DFT results

| Crystal | Symmetry | Case | Theory | Remark | Result | observed |
|---|---|---|---|---|---|---|
| TiAsCl | - | neutral vacant Cl site in a sheet, 36-atom cell | HSEsol | - | calculated maximum bandgap in the neighbourhood of the Fermi energy 0.694 eV; calculated energy of the lowest unoccupied state relative to the highest occupied state 0.510 eV; maximum site-projected spin moment 0.077 Bohr magnetons | - |
| B4 ZnO | - | - | LDA | - | calculated maximum bandgap in the neighbourhood of the Fermi energy 0.800 eV; calculated energy of the lowest unoccupied state relative to the highest occupied state 0.800 eV | band gap 3.37 eV (wurtzite, bulk) |
| LiAlO<sub>2</sub> | P4<sub>1</sub>2<sub>1</sub>2 | - | WC | - | calculated maximum bandgap in the neighbourhood of the Fermi energy 4.618 eV; calculated energy of the lowest unoccupied state relative to the highest occupied state 4.618 eV | - |
| ordered In<sub>0.5</sub>Al<sub>0.5</sub>N | R-3m | neutral vacant In site, under -0.5% of biaxial strain in the (0001) plane (on the ordered crystal's own axes), 28-atom cell | PBE+D3(BJ) | doubtful: the moment doesn't fit the electron count, so bands are partly filled on this k-mesh | calculated maximum bandgap in the neighbourhood of the Fermi energy 2.222 eV; calculated energy of the lowest unoccupied state relative to the highest occupied state 0.000 eV | In0.5Al0.5N (alloy, wurtzite, P63mc): optical gap 2.56 eV (film, sputtered on sapphire, degenerate n-type 10^20-10^21 cm-3, Burstein-Moss shifted) |
| ZnAl<sub>6</sub>SnN<sub>8</sub> | Pm | C incorporated on the N sublattice (site 4 of 6), 1 in 16 | PBE | - | calculated maximum bandgap in the neighbourhood of the Fermi energy 2.240 eV; calculated energy of the lowest unoccupied state relative to the highest occupied state 0.000 eV | - |
| LaYNb<sub>2</sub>O<sub>8</sub> | C2 | Mo incorporated on the Nb sublattice (site 1 of 2), 1 in 4 | HSE06@PBE | - | calculated maximum bandgap in the neighbourhood of the Fermi energy 2.804 eV; calculated energy of the lowest unoccupied state relative to the highest occupied state 1.659 eV; net magnetic moment of the simulation cell (spin only) 1 Bohr magnetons; maximum site-projected spin moment 0.724 Bohr magnetons | - |
| ordered Sc<sub>0.5</sub>In<sub>0.5</sub>N | R-3m | neutral vacant N site, under +2% of biaxial strain in the (0001) plane ({111} on the underlying cubic axes), 28-atom cell | PBEsol | - | calculated maximum bandgap in the neighbourhood of the Fermi energy 1.364 eV; calculated energy of the lowest unoccupied state relative to the highest occupied state 0.000 eV | - |
| W4SeTe7 | Cm | Sb substituting for Te (site 6 of 7), 1 in 14 | r2SCAN+rVV10 | - | calculated maximum bandgap in the neighbourhood of the Fermi energy 0.526 eV; calculated energy of the lowest unoccupied state relative to the highest occupied state 0.000 eV | - |
| HfZrO4 | Pmmn | neutral O vacancy (site 3 of 4), 48-atom cell | PBE | - | calculated maximum bandgap in the neighbourhood of the Fermi energy 2.789 eV; calculated energy of the lowest unoccupied state relative to the highest occupied state 1.302 eV | - |
| ordered Hf<sub>2</sub>TiSi<sub>0.5</sub>Ge<sub>0.5</sub>O<sub>8</sub> | P-4m2 | neutral vacant O site (site 2 of 4), 24-atom cell | PBEsol | - | calculated maximum bandgap in the neighbourhood of the Fermi energy 2.843 eV; calculated energy of the lowest unoccupied state relative to the highest occupied state 0.913 eV | - |
| Sb<sub>2</sub>Se<sub>3</sub> | - | 2D sheet | HSE06@PBE | - | calculated maximum bandgap in the neighbourhood of the Fermi energy 1.267 eV; calculated energy of the lowest unoccupied state relative to the highest occupied state 1.267 eV | - |
| Si3CO8 | C2 | In substituting for Si (site 2 of 2), 1 in 12 | r2SCAN | - | calculated maximum bandgap in the neighbourhood of the Fermi energy 5.151 eV; calculated energy of the lowest unoccupied state relative to the highest occupied state 0.026 eV | - |
| AlP | Imm2 | S incorporated on the P sublattice, under +0.8% of biaxial strain in the (110) plane, 1 in 16 | PBE | - | calculated maximum bandgap in the neighbourhood of the Fermi energy 1.431 eV; calculated energy of the lowest unoccupied state relative to the highest occupied state 0.000 eV | undoped AlP (phase not stated): band gap 2.45 eV (approximate) |
| ordered GeS<sub>0.5</sub>Se<sub>0.5</sub> | Pmn2<sub>1</sub> | Al incorporated on the Ge sublattice (next to 3 S), 1 in 16 | rev-vdW-DF2 | - | calculated maximum bandgap in the neighbourhood of the Fermi energy 0.648 eV; calculated energy of the lowest unoccupied state relative to the highest occupied state 0.000 eV | undoped GeS0.5Se0.5 (alloy, Pnma): band gap 1.28 eV (optical absorption) |
| GeSb<sub>2</sub>Te<sub>4</sub> | R3m | - | rev-vdW-DF2 | - | calculated maximum bandgap in the neighbourhood of the Fermi energy 0.249 eV; calculated energy of the lowest unoccupied state relative to the highest occupied state 0.249 eV | - |
| gamma-LiBO<sub>2</sub> | - | Co incorporated on the B sublattice, 1 in 8 | PBE | - | calculated maximum bandgap in the neighbourhood of the Fermi energy 3.601 eV; calculated energy of the lowest unoccupied state relative to the highest occupied state 0.459 eV | undoped LiBO2 (P21/c): optical gap 7.56 eV (vacuum-UV transmission cutoff) |
| ordered Ga<sub>0.25</sub>Al<sub>0.75</sub>N | P-43m | neutral vacant Al site, 32-atom cell | PBE+rVV10L | - | calculated maximum bandgap in the neighbourhood of the Fermi energy 2.444 eV; calculated energy of the lowest unoccupied state relative to the highest occupied state 0.515 eV | Ga0.25Al0.75N (alloy, wurtzite, P63mc): band gap 5.25 eV (film, 300 K, deep-UV photoluminescence) |
| ordered GaSe<sub>0.75</sub>S<sub>0.25</sub> | P3m1 | - | r2SCAN+D3(BJ) | - | calculated maximum bandgap in the neighbourhood of the Fermi energy 1.383 eV; calculated energy of the lowest unoccupied state relative to the highest occupied state 1.383 eV | - |
| BaSrTiSnO6 | F-43m | - | r2SCANh | - | calculated maximum bandgap in the neighbourhood of the Fermi energy 4.630 eV; calculated energy of the lowest unoccupied state relative to the highest occupied state 4.630 eV | - |
| Cd2ZnTe3 | P3m1 | - | revPBE | - | calculated maximum bandgap in the neighbourhood of the Fermi energy 0.704 eV; calculated energy of the lowest unoccupied state relative to the highest occupied state 0.704 eV | - |
| GaAl6As5Sb2 | Cm | - | r2SCAN | - | calculated maximum bandgap in the neighbourhood of the Fermi energy 0.568 eV; calculated energy of the lowest unoccupied state relative to the highest occupied state 0.568 eV | - |
| ordered Mg<sub>3</sub>Sb<sub>0.5</sub>As<sub>1.5</sub> | Cm | neutral vacant Mg site (site 6 of 6), 30-atom cell | HSE06 | - | calculated maximum bandgap in the neighbourhood of the Fermi energy 1.276 eV; calculated energy of the lowest unoccupied state relative to the highest occupied state 0.000 eV; maximum site-projected spin moment 0.000 Bohr magnetons | - |
| Na2GaAlO4 | C2/m | neutral Ga-on-Al antisite, 32-atom cell | LAK | - | calculated maximum bandgap in the neighbourhood of the Fermi energy 4.728 eV; calculated energy of the lowest unoccupied state relative to the highest occupied state 4.728 eV | - |
| ordered TiSi<sub>0.5</sub>Ge<sub>0.5</sub>O<sub>4</sub> | Immm | neutral vacant Ti site, 36-atom cell | r2SCAN | doubtful: the moment doesn't fit the electron count, so bands are partly filled on this k-mesh | calculated maximum bandgap in the neighbourhood of the Fermi energy 1.468 eV; calculated energy of the lowest unoccupied state relative to the highest occupied state 0.000 eV | - |
| AlPb<sub>2</sub>TaO<sub>6</sub> | Pmm2 | F incorporated on the O sublattice (site 4 of 5), 8.33% F | AM05 | - | calculated maximum bandgap in the neighbourhood of the Fermi energy 1.715 eV; calculated energy of the lowest unoccupied state relative to the highest occupied state 0.000 eV | - |
| MgPb<sub>3</sub>Se<sub>4</sub> | R-3m | neutral vacant Mg site, 32-atom cell | PBE | - | calculated maximum bandgap in the neighbourhood of the Fermi energy 0.339 eV; calculated energy of the lowest unoccupied state relative to the highest occupied state 0.000 eV | - |
| ordered MoS<sub>0.5</sub>Se<sub>1.5</sub> | P-6m2 | neutral vacant Se site (site 2 of 3), 36-atom cell | HSE06@PBE | - | calculated maximum bandgap in the neighbourhood of the Fermi energy 0.652 eV; calculated energy of the lowest unoccupied state relative to the highest occupied state 0.652 eV | - |
| ordered Zn<sub>0.25</sub>Cd<sub>0.75</sub>O | P-43m | - | HSE06+D3(BJ)-ATM | - | calculated maximum bandgap in the neighbourhood of the Fermi energy 1.202 eV; calculated energy of the lowest unoccupied state relative to the highest occupied state 1.202 eV | Zn0.25Cd0.75O (alloy, Fm-3m): optical gap 2.8 eV |
| ordered Cd<sub>0.5</sub>Hg<sub>0.5</sub>S<sub>0.5</sub>Te<sub>0.5</sub> | R3m | - | PBE+D3 | - | calculated maximum bandgap in the neighbourhood of the Fermi energy 0.215 eV; calculated energy of the lowest unoccupied state relative to the highest occupied state 0.000 eV | - |
| CdZn5S4Se2 | P3m1 | - | MS2 | - | calculated maximum bandgap in the neighbourhood of the Fermi energy 1.608 eV; calculated energy of the lowest unoccupied state relative to the highest occupied state 1.608 eV | - |
| ordered SnS<sub>1.5</sub>Se<sub>0.5</sub> | P3m1 | neutral vacant Se site, 24-atom cell | HSE06@PBE | - | calculated maximum bandgap in the neighbourhood of the Fermi energy 0.707 eV; calculated energy of the lowest unoccupied state relative to the highest occupied state 0.707 eV | - |
| GaAl<sub>5</sub>N<sub>6</sub> | P31m | - | HSE06@PBE | - | calculated maximum bandgap in the neighbourhood of the Fermi energy 4.948 eV; calculated energy of the lowest unoccupied state relative to the highest occupied state 4.948 eV | - |